First-principles data

Q: What does PBE+U give for Sr3HfMn2O9 (P-3m1, No. 164)?
A: The volume is 13 Å³/atom.

Q: What does WC give for La2ScAlN4 (R3m, No. 160) (remark: doubtful: the gap is so narrow that the bands may be inverted)?
A: The reciprocal of the direction-averaged inverse hole effective mass is 0.756 m_0.

Task: estimate the DFT (LDA) result for TiVO4 (I-4m2) (-0.75% biaxial strain in the (001) plane).
Answer: net spin moment 0.1 μB/atom

Task: estimate the GFN1-xTB (tight binding) result for Pb4Te3Se (Pm-3m) (+1% uniaxial strain along [110]).
Answer: energy difference ΔE with respect to the unstrained lattice 0.463 meV atom⁻¹ and uniaxial stress σ (positive in tension) 0.539 GPa

Task: estimate the DFT-PBEsol result for HfIr2NiSi4 (Pm).
Answer: DOS near EF (about ±0.2 eV) 0.468 states/eV per atom

Q: What does DFT-PBE give for V2TaNbO8 (C2/m, No. 12) (+3% uniaxial deformation along [100], cell otherwise fixed)?
A: The mean NN distance is 2.014 Å, the shortest bond length from Nb to its first coordination sphere is 2.021 Å and the largest Nb–ligand distance in the first coordination shell is 2.027 Å.

Task: estimate the PET-OMAD-S (machine-learned potential) result for Si6C5Ge (Cm, No. 8) (+4.5% [100]/[010] shear strain).
Answer: energy difference ΔE with respect to the unstrained lattice 7.308 meV atom⁻¹ and shear stress component 4.469 GPa

Q: What does GFN1-xTB (tight binding) give for TiO2(B) (C2/m) (+3% biaxial strain in the (001) plane, other dimensions held)?
A: The calculated band-gap energy is 2.0 eV.
Experiment gives unstrained TiO2 (bronze, TiO2(B), C2/m) a band gap of 3.15 eV.

Q: What does PBE+D3 give for AlGa3O6 (R3, No. 146) (-1% isotropic strain within the (0001) plane)?
A: The volume is 10 Å³/atom.

Q: What does DFT-PBE give for BaPbZr2O6 (Pmm2, No. 25) (+1.6% uniaxial deformation along [001], cell otherwise fixed)?
A: The calculated band-gap energy is 3.4 eV.

Q: What does r2SCAN+D4 give for 19H-silicon carbide (remark: doubtful: it includes the strain energy of another functional's geometry)?
A: The E_form is -0.4 eV/atom.
As measured, SiC (F-43m) has a formation enthalpy of -73.1 kJ/mol (give or take 0.033, at 298 K).

Task: estimate the DFT-PBE result for RuWNiAl (F-43m) (on the lattice of RuCoNiAl).
Answer: DOS near EF (about ±0.2 eV) 0.694 states/eV per atom, Fermi-surface average of vF 3.134 10⁵ m/s and highest spin moment of any atom 0.000 Bohr magnetons

Task: estimate the DFT-PBE result for HfTi2MoSi4 (Pmmm, No. 47).
Answer: volume 15 Å³/atom

Q: What does rSCAN give for CrSi2 (P6422) (+2.4% uniaxial strain along [0001])?
A: The volume is 12 Å³/atom.
As measured, unstrained CrSi2 (P6422) has a volume of 12.02 Å³/atom (diffraction).

Task: estimate the DFT-PBEsol result for Be2Mn (P63/mmc).
Answer: volume 8 Å³/atom

Q: What does GW (G0W0@PBE) give for orthorhombic barium titanate (uniaxial strain ε = -1.5% along [010])?
A: The calculated band-gap energy is 3.6 eV.
In the lab, unstrained BaTiO3 (P4mm) shows a band gap of 3.1 eV (single crystal).

Q: What does MACE-MPA-0 (machine-learned potential) give for SnSiO4 (Cmmm, No. 65) (-1.5% isotropic strain within the (100) plane)?
A: The energy difference ΔE with respect to the unstrained lattice is 7.143 meV atom⁻¹ and the mean in-plane normal stress in the tension-positive convention is -7.726 GPa.

Task: estimate the PET-OMat-S (machine-learned potential) result for SnGeN2 (R3m).
Answer: E_form 0.1 eV/atom

Q: What does PET-OMat-S (machine-learned potential) give for Ag5NiSn2 (Pmmn) (remark: without LO-TO splitting)?
A: The top zone-centre optical mode is 156 cm^-1.

Task: estimate the AM05 result for CoPt3SiGe3 (Pm, No. 6).
Answer: E_form -0.5 eV/atom

Task: estimate the DFT (LDA) result for FeWS3Se (P3m1, No. 156) (at 1.5 GPa).
Answer: net spin moment 0.3 μB/atom

Task: estimate the MACE-MPA-0 (machine-learned potential) result for FeMnPdNi (Pmmm) (remark: without LO-TO splitting).
Answer: top zone-centre optical mode 248 cm^-1

Task: estimate the revPBE result for In2AlSb3 (Imm2, No. 44).
Answer: calculated band-gap energy 0.3 eV

Task: estimate the PW91 result for Mn2ReCSn (P4/mmm, No. 123) (+1% isotropic strain within the (001) plane).
Answer: DOS near EF (about ±0.2 eV) 0.739 states/eV per atom, degree of spin polarisation around EF -7.61 % and highest spin moment of any atom 1.591 Bohr magnetons